Crystal	Symmetry	Method	Remark	Highest zone-center phonon frequency [cm-1]	experimental value
1T-PtS2	P-3m1	SCAN	without LO-TO splitting	347	PtS2 (P-3m1): highest zone-centre phonon = 343 cm⁻¹ (film, Raman)
inverse spinel NiFe$_{2}$O$_{4}$	Imma, orthorhombic	PBE0	without LO-TO splitting	718	NiFe2O4 (spinel, Fd-3m): highest zone-centre phonon = 700 cm⁻¹ (powder, Raman)
alpha-CsCl	Pm-3m, cubic	r2SCAN+D3	without LO-TO splitting	101	CsCl (Pm-3m): highest zone-centre phonon = 101 cm⁻¹ (film, far-infrared transmission)
rock-salt LiF	-	r²SCAN	without LO-TO splitting	319	highest zone-centre phonon = 305.2 cm⁻¹
rock-salt LiCl	Fm-3m	GGA-PBE	without LO-TO splitting	167	LiCl (Fm-3m): highest zone-centre phonon = 201 cm⁻¹ (film, far-infrared transmission)
rutile SnO$_{2}$	P4$_{2}$/mnm, tetragonal	revPBE	without LO-TO splitting	692	highest zone-centre phonon = 781 cm⁻¹ (Raman)
zinc-blende CuBr	-	PET-OMAD, harmonic, on a structure that the potential relaxed and DFT didn't	without LO-TO splitting	143	highest zone-centre phonon = 138 cm⁻¹ (single crystal, 80 K, Raman)
MnWO4	P2/c	optB86b-vdW	without LO-TO splitting	786	highest zone-centre phonon = 885 cm⁻¹ (wolframite, highest Raman-active mode (Ag); infrared modes not listed, Raman spectroscopy)
delafossite CuFeO2	R-3m	LAK	without LO-TO splitting	662	highest zone-centre phonon = 692 cm⁻¹ (delafossite 3R rhombohedral, single crystal, 300 K, polarized micro-Raman)
wittichenite (BiCu$_{3}$S$_{3}$)	-	vdW-DF3-opt2	without LO-TO splitting	345	BiCu3S3 (P212121): highest zone-centre phonon = 331 cm⁻¹ (film, Raman)
Sc3CrO6	R-3	PBE0	without LO-TO splitting	710	-
2H-WSe2	P63/mmc	vdW-DF-cx	without LO-TO splitting	304	highest zone-centre phonon = 310 cm⁻¹ (resonant Raman scattering)